orthorhombic AlNiIrMn (No. 47) by DFT (LDA) -> θD from elastic constants 397.0 K
RbMgSb (P4/nmm) by DFT-PBEsol -> θD from elastic constants 195.2 K
GaBAs2 (P-4m2) by DFT-PBEsol -> θD from elastic constants 445.8 K
SrTe3 (P-421m) by GAM -> θD from elastic constants 118.0 K
orthorhombic PbCu2Te3 (No. 44) by DFT-PBEsol -> θD from elastic constants 152.0 K
tetragonal SnMnAg2S4 (No. 82) by DFT-PBEsol -> θD from elastic constants 210.4 K, harmonic average of the effective mass of holes over crystal directions 0.444 m_e
orthorhombic PtZn2O4 (No. 65) by DFT-PBEsol -> θD from elastic constants 368.4 K
magnesium titanate perovskite (No. 62) by DFT-r2SCAN -> θD from elastic constants 828.5 K [measured: MgTiO3 (R-3): Debye temperature 687 K (from elastic constants, from the density and sound velocities measured by Liebermann)]
monoclinic FeHfScGe2 (No. 12) by DFT-PBEsol -> θD from elastic constants 390.9 K
orthorhombic NbNa3S2Se2 (No. 35) by DFT-PBEsol -> θD from elastic constants 129.2 K
monoclinic ordered CaAlSi0.5Ge0.5O4F (No. 5) by DFT-r2SCAN -> θD from elastic constants 655.8 K
GaAl2Sb3 (P3m1) by DFT-r2SCAN -> θD from elastic constants 284.9 K
rhombohedral AlIrFe6 (No. 166) by DFT-r2SCAN -> θD from elastic constants 406.8 K
monoclinic La4SbAs2Te (No. 10) by DFT-r2SCAN -> θD from elastic constants 255.4 K
monoclinic CoCuMo (No. 11) by DFT-PBEsol -> θD from elastic constants 433.3 K
hexagonal CaBaSbH (No. 186) by DFT-PBEsol -> θD from elastic constants 194.6 K
Mg4La4BiAs3O2 (Amm2) by DFT-PBEsol -> θD from elastic constants 332.4 K
monoclinic Pb3In3Ir4 (No. 10) by DFT-r2SCAN -> θD from elastic constants 190.8 K
orthorhombic Co5IrWTa (No. 38) by DFT-r2SCAN -> θD from elastic constants 465.1 K
orthorhombic ordered MgTe0.2Se0.8 (No. 71) by vdW-DF-cx -> θD from elastic constants 359.2 K
orthorhombic PtCoMnNb (No. 47) by DFT (LDA) -> θD from elastic constants 478.9 K
orthorhombic MoTi (No. 59) by DFT-r2SCAN -> θD from elastic constants 411.2 K
rhombohedral AlGaInScS6 (No. 146) by DFT-r2SCAN -> θD from elastic constants 358.7 K
Ba3SiAlSn2 (Imm2) by DFT-r2SCAN -> θD from elastic constants 217.3 K